At the SCAN+rVV10 level, MoNbS3Se [P3m1] (-0.75% strain applied along the [11-20] axis) (remark: doubtful: the cell isn't fully relaxed) shows a DOS within ~0.2 eV of E_F of 0.470 states/eV per atom, an energy difference ΔE with respect to the unstrained lattice of 0.800 meV atom⁻¹ and a uniaxial normal stress (compression negative) of -1.291 GPa.
At the r2SCAN-L level, GaRh2BaAs [I4mm] shows an average volume per atom of 21.5 Å3/atom.
According to PBEsol, Ni4AgSb [C2/m] has an average volume per atom of 12.8 Å3/atom.
According to HSE06, InAu5 [P-62m] has a DOS within ~0.2 eV of E_F of 0.264 states/eV per atom.
At the HSE06+D3(BJ) level, HfSnPt2Se8 [P2/m] (-1.2% uniaxial strain along [100]) shows a calculated band gap of 0.55 eV.
At the optB88-vdW level, W2N [P63/mmc] shows a lowest ω_opt(Γ) (< 0 if imaginary) of 38.46 cm⁻¹.
According to HSE06, Ga6SbAs5 [Cm] has a calculated band gap of 0.70 eV.
At the PET-MAD-S 1.6 (machine-learned potential) level, Rh3PdTi4La2 [Amm2] shows a G_VRH of 28.23 GPa, an isotropic Young's modulus in the Voigt–Reuss–Hill (VRH) scheme of 77.51 GPa, a highest Γ-point phonon frequency of the simulation cell of 313.3 cm⁻¹, a ν_H of 0.373, an isotropic aggregate V_P of 4.379 km s⁻¹ and a shear sound speed (polycrystalline) of 1.971 km s⁻¹.
At the PET-OMat-S (machine-learned potential) level, Au2GeTe3 [Imm2] shows a bulk modulus B_0 of 47 GPa.
According to r²SCAN, Ni2Nb3 [I4/mmm] has an average volume per atom of 14.9 Å3/atom.
According to r2SCAN+D3(BJ), Sn3Ge2Si [I-4m2] has a ΔH_f of 0.07 eV per atom.
At the PBEsol level, NaScS2 [R-3m] (in the ScCuS2 lattice) (remark: without LO-TO splitting) shows a maximum zone-center phonon frequency (no LO-TO splitting) of 560 cm⁻¹.
According to r2SCAN+D3(BJ), RbH2I [Pmmn] has an average volume per atom of 27.2 Å3/atom.
According to SOGGA, Na2CsSb [Fm-3m] (remark: without LO-TO splitting) has a maximum zone-center phonon frequency (no LO-TO splitting) of 134 cm⁻¹.
According to PET-OMat-S (machine-learned potential), Al3Rh2Mn [P4/mmm] has a bulk modulus B_0 of 151 GPa.
According to rVV10+SOC, CdPbSe2 [P-4m2] (remark: without LO-TO splitting) has a maximum zone-center phonon frequency (no LO-TO splitting) of 167 cm⁻¹.
According to PBEsol, TlCdRbCl6 [P312] (in the CsCdTlCl6 lattice) (remark: without LO-TO splitting) has a maximum zone-center phonon frequency (no LO-TO splitting) of 236 cm⁻¹.
At the r²SCAN level, Cu2BaGeS4 [P3121] (external pressure of 3 GPa) shows a lowest ω_opt(Γ) (< 0 if imaginary) of 49.04 cm⁻¹, a mean electronic dielectric constant ε_∞ of 7.053 and a directionally averaged long-wavelength refractive index of 2.656.
At the vdW-DF3-opt2 level, Sc2GeTe [P63/mmc] shows a DOS within ~0.2 eV of E_F of 0.214 states/eV per atom.
In experiments on unstrained TeO3 (R-3c), the volume is 11.35 Å³/atom (diffraction). According to r2SCAN+D3(BJ), TeO3 [R-3c] (-4.5% (11-20) biaxial strain) has an average volume per atom of 10.6 Å3/atom.
At the RPA@PBEsol level, AlPtRhMn [F-43m] (remark: doubtful: it includes the strain energy of another functional's geometry) shows a ΔH_f of -0.80 eV per atom.
At the PET-OMAD-S (machine-learned potential) level, In2ZnPt [P63/mmc] (remark: doubtful: the cell is unstable against strain in DFT) shows a bulk modulus B_0 of 99 GPa.
According to PBEsol, AlCuO2 [C2/m] has a calculated band gap of 1.94 eV.
According to revPBE0, AlInCuLiS4 [I-4] has a G_VRH of 25.41 GPa, an isotropic Young's modulus in the Voigt–Reuss–Hill (VRH) scheme of 65.91 GPa, an elastic stiffness coefficient c11 of 72.44 GPa, an elastic stiffness coefficient c12 of 40.92 GPa, an elastic stiffness coefficient c13 of 45.17 GPa and an elastic stiffness coefficient c33 of 81.63 GPa.